Calculated properties

crystal; symmetry; system; functional; atomic volume [A^3/atom]; experiment
Hg3MgS2Se2; Cmm2; -; r²SCAN; 26.9; -
CuCrO2; Cmcm; +1.5% uniaxial strain along [100]; GGA-PBEsol; 10.6; unstrained CuCrO2 (R-3m): volume 10.91 Å³/atom (diffraction)
CoMn; Pm-3m; -; vdW-DF; 12.2; -
SnHgSe2; R3m; -; rVV10; 31.7; -
La4PAsSb2; P2/m; -; r²SCAN; 31.9; -
Sr3OSe2; P-3m1; -; SevenNet-l3i5 (machine-learned potential); 26.2; -
LiIrSSe; R3m; -; vdW-DF2; 23.2; -
NaRhF6; R-3; -; r2SCAN+D3(BJ)-ATM; 13.7; -
YCuOSe; P4/nmm; at 2.5 GPa; LDA; 15.0; -
TaNbCN; Pmn21; -; MACE-MPA-0 (machine-learned potential); 11.0; -
SrCuTeF; P4/nmm; -2.4% uniaxial strain along [100]; r2SCAN+SOC; 20.5; -
Ba2SrS3; Immm; -; r2SCAN+rVV10; 30.8; -
Nb2Si; I4/mcm; -; PET-OMAD-S (machine-learned potential); 16.0; -
ScPtCoIn; F-43m; -; LDA; 15.5; -
Pb4CGe3; P-4m2; -; HSE; 28.1; -
FeCu4S4; I-42m; +2% uniaxial strain along [001]; MACE-MPA-0 (machine-learned potential); 16.9; -
InGaAl3N5; R3m; -; GGA-PBEsol; 11.6; -
RbKTl2Ag4Te4; C2/m; -; SevenNet-l3i5 (machine-learned potential); 32.6; -
Lu2S2BrI; Pmm2; -; PET-OMat-S+D3(BJ) (machine-learned potential); 29.1; -
BaMg2Cu2; I4/mmm; -; HSE12s; 24.9; -
Ba2Fe2Rh2BiAs3; C2; -; r2SCAN+rVV10; 21.6; -
Si5GeSn4; I-4m2; -; GFN1-xTB (tight binding); 26.4; -
Zr3AlC; Pm-3m; -; LAK; 18.9; -
SiGeCl4; Pmn21; -; rev-vdW-DF2; 28.3; -
Sb2Se2Te; R-3m; at 1.5 GPa; r2SCAN+D4; 27.8; Sb2Se2Te (R3m) at ambient pressure: volume 28.79 Å³/atom (diffraction)
BClBrI; P21/m; at 3 GPa; PET-OMat-S+D3(BJ) (machine-learned potential); 25.9; -
Y2InGa; Amm2; -; MS1; 26.1; -
AgFeSb; P4/nmm; -; r2SCAN+rVV10; 18.4; -
HgZnSe2; Pna21; -; r²SCAN; 25.9; -
Zr3CuZn2; P4mm; -; r2SCAN+D3(BJ)-ATM+SOC; 17.9; -
Ta3Nb4; I4/mmm; -; HSEsol; 17.5; -
TaRuGe; P-6m2; -; r²SCAN; 15.3; -